HfTeF2 in P4/mmm, +1% (001) biaxial strain by PET-MAD-S 1.6 (machine-learned potential) -> strain energy 3.357 meV per atom, mean biaxial stress (tension positive) 2.188 GPa
IrPt3Ni4Si8 in Pm, uniaxially strained by +1.6% along [100] by PBEsol -> lattice constant a 7.953 Å, b-axis lattice constant 3.454 Å, lattice constant c 7.857 Å, mass per unit volume 9.557 g cm⁻³, average nearest-neighbour interatomic distance 2.331 Å, smallest first-neighbour distance of silicon 2.250 Å
NiO in P4_2/mmc, uniaxially strained by -1% along [100] by LDA (remark: without LO-TO splitting) -> highest-frequency Γ mode without LO–TO splitting 693 cm-1 [observed: unstrained NiO (R-3m): highest zone-centre phonon 398.6 cm⁻¹ (295 K, infrared reflectivity)]
Heusler Co2MnGa in Fm-3m, at 4 GPa by PBEsol -> net magnetization 1.02 Bohr magnetons per atom [observed: Co2MnGa (L21 full Heusler (Cu2MnAl type), Fm-3m) at ambient pressure: saturation moment per atom 1.012 μB (magnetometry)]
Ba2Al4AsP3 in P2_1, uniaxially strained by -0.5% along [100] by PBE (remark: doubtful: the k-points may have missed a band edge, or a crossing of bands) -> me* 0.59 m0
FeNiB2 in Amm2, +1.2% uniaxial strain along [010] by LDA -> average DOS within approximately ±0.2 eV of the Fermi level 0.527 states/eV per atom, mean Fermi speed 2.245 10⁵ m/s, spin polarization near EF -14.51 %, maximum local spin moment 0.492 μB, strain energy 0.914 meV per atom, longitudinal stress in uniaxial tension (+) or compression (−) 2.752 GPa
MoO2, sheet by HSE06 -> electron affinity 5.73 eV
FeMoPSb in P3m1 by PBEsol -> atomic volume 15.2 Å³/atom
zinc-blende InP in F-43m by PBE -> Poisson's ratio (Hill) 0.277, hardness (Vickers, empirical estimate) 4.730 GPa, longitudinal sound velocity vl (polycrystalline) 4.706 km/s, polycrystalline shear wave velocity 2.613 km/s, Debye temperature from elastic constants 291.1 K [observed: Poisson's ratio 0.369 (zincblende, single crystal, 300 K, stress and transverse strain within {111} plane, from measured elastic constants, ultrasonic wave velocities), microindentation hardness 4.1 GPa, longitudinal speed of sound 5.13 km/s (zincblende, 300 K), transverse speed of sound 3.1 km/s (zincblende, 300 K), Debye temperature 321 K (zincblende, 0 K)]
rhombohedral LaAlO3, [1-100] axis strained by +2.4%, remaining dimensions unchanged by PBE -> strain energy 6.599 meV per atom, longitudinal stress in uniaxial tension (+) or compression (−) 7.757 GPa
Na4ZnTe2Cl2 in I4/mmm by PBE -> mass per unit volume 3.133 g cm⁻³, average nearest-neighbour interatomic distance 2.750 Å, lattice constant a 5.678 Å, lattice constant c 15.90 Å, average of the 6 shortest interatomic distances from the Zn site 3.179 Å
LaLuAl2O6 in I-42m by r2SCAN -> orientationally averaged effective hole mass (harmonic average) 1.143 m0